First-principles data

Q: What does r²SCAN give for a neutral As vacancy defect (Vac_As) (5-fold site) in ZrHfGe2As2 (space group P4mm, #99) (24-atom supercell)?
A: The average outward displacement of the defect's nearest neighbors is 0.063 Å and the maximum displacement of a host atom from its unrelaxed position is 0.084 Å.

Task: estimate the rev-vdW-DF2 result for NiTaHf2(110) surface (space group P4/mmm, #123) (film thickness 13.2 Å).
Answer: work function 4.31 eV

Q: What does HSE06 give for Cu substituting for Ta (12-fold site) in Ta3B2 (space group P4/mbm) (16.7% Cu)?
A: The N(E) within ~0.4 eV of E_F is 0.184 states/eV per atom.

Q: What does r²SCANh give for Na substituting for Li in LiH3NI (space group P21) (1 in 12)?
A: The calculated widest DOS gap near the Fermi level E_F is 5.264 eV and the calculated E_LUMO − E_HOMO is 5.264 eV.

Task: estimate the r²SCAN result for the (11-20) surface of InGa2B2Sb5 (space group R3m) (4.1 Å film).
Answer: surface formation energy 0.33 J/m²

Q: What does PBEsol give for Zn4MgSe4Te (space group Cm, #8)?
A: The softest optical mode frequency at q = 0 (negative if unstable) is 50.68 cm^-1.

Q: What does WC give for LiO (space group P-6m2)?
A: The bulk modulus B is 78 GPa.
Measurements on LiO (P63/mmc) find a bulk modulus of 94.77 GPa (powder, synchrotron XRD in a diamond anvil cell to 57 GPa).

Task: estimate the r²SCAN result for La substituting for Sr in SrYIr4 (space group F-43m) (1 in 4).
Answer: ΔE_sub -1.27 eV

Q: What does HSE06 give for Ti-site Zr (Zr_Ti) in MoTiGe4 (space group C2/m, #12) (substitution level 1/6)?
A: The ΔE_sub is -0.10 eV.

Q: What does PBEsol give for a substitutional Fe dopant (Fe_Ru) in Ru (elemental ruthenium) (substitution level 1/36)?
A: The ΔE_sub is 0.23 eV.

Q: What does r²SCAN+SOC give for neutral antisite Sc on the Pt sublattice (Sc_Pt) in CuAgPt2Sc4 (space group R-3m, #166) (32-atom supercell, elemental reference states) (remark: doubtful: it includes the strain energy of another functional's geometry)?
A: The E_form is 3.62 eV.

Q: What does r²SCAN give for Au-site Zn (Zn_Au) in Cu3Au2Pt2 (space group P-1, #2) (substitution level 1/8)?
A: The unit-cell edge length a is 2.783 Å, the lattice parameter b is 6.021 Å, the c-axis length is 6.663 Å, the ⟨d⟩ from the doped site to its 12 NNs is 2.708 Å and the volume change per atom is -1.060 %.

Q: What does r²SCAN give for the (10-10) surface of wurtzite InN (space group P63mc) (12.3 Å film)?
A: The electron affinity χ is 4.87 eV.
When InN (P63mc) is measured, the electron affinity is 5.8 eV (approximate).

Task: estimate the HISS+SOC result for a (001) film of TiPt4 (about 14 Å thick (on the ordered crystal's own axes), with Ni for the outermost Pt).
Answer: work function 3.79 eV

Task: estimate the HISS result for CuGd3O6(110) surface (space group P-1, #2) (film thickness 8.8 Å).
Answer: maximum local spin moment 6.916 μ_B

Q: What does r²SCAN give for Si-site Ag (Ag_Si) in Ta2Si (ditantalum silicide) (space group I4/mcm, #140) (substitution level 1/8)?
A: The N(E) within ~0.4 eV of E_F is 0.558 states/eV per atom.